DFT results

Ba2In (space group P-62m) by PET-OMAD-S (machine-learned potential) => energy of formation -0.31 eV per atom
rhombohedral Br6 Ga1 Ti1 (space group R$\bar{3}$) by SevenNet-0 (machine-learned potential) => energy of formation -1.05 eV per atom
monoclinic As1 Ga3 In3 N5 (space group Pm) by PET-MAD-S 1.6 (machine-learned potential) (remark: without LO-TO splitting) => top optical phonon 682 cm⁻¹
tetragonal Ca1 H2 (space group P4$_2$/mnm) by HSE => calculated band gap 4.10 eV
rhombohedral B4 Ga1 N3 P2 (space group R3m) by GFN1-xTB (tight binding) (remark: doubtful: the gap is so narrow that the bands may be crossed or inverted) => calculated smallest direct gap 0.141 eV
tetragonal Cu1 P1 S3 (space group P4$_2$/mnm), at 1 GPa by N12-SX => calculated band gap 2.37 eV [lab value: Cu1 P1 S3 (P42/mnm) at ambient pressure: band gap = 2.2 eV (298 K, UV-vis diffuse reflectance)]
triclinic C$_{11}$H$_7$AuIN (space group P$\bar{1}$), at 2 GPa by HSE03 => calculated band gap 2.96 eV
tetragonal Hg1 Pb3 Te4 (space group P4/mmm) by PET-MAD-S 1.6 (machine-learned potential) => shear modulus (Hill average) 19.01 GPa, Young's modulus (Hill average) 49.10 GPa, elastic constant C11 65.59 GPa, elastic constant C12 39.55 GPa, elastic constant C13 16.58 GPa, elastic constant C33 77.25 GPa
Ti2Ta2Nb2C3 (space group C2/m), -0.75% biaxial strain in the (001) plane by rev-vdW-DF2 => density of states within about 0.2 eV of the Fermi level 0.473 states/eV per atom, energy relative to the unstrained cell 1.591 meV/atom, mean in-plane stress, positive in tension -2.867 GPa
tetragonal Ca2 Mg1 S7 Si2 (space group P$\bar{4}$2$_1$m) by GGA-PBEsol => onset of strong absorption (10 per μm) 3.851 eV, reflectance at 589 nm 18.23 %, refractive index at 589 nm 2.490, extinction coefficient at 589 nm 0.000, refractive index at 193 nm 2.274, extinction coefficient at 193 nm 1.792
rhombohedral B3 Re1 (space group R$\bar{3}$m) by SCAN+rVV10 => volume 9.0 Å³ per atom
8H-ZnS, P63mc symmetry prior to optimization by GW (G0W0@HSE06) => calculated smallest direct gap 3.762 eV [lab value: band gap = 3.83 eV (8H)]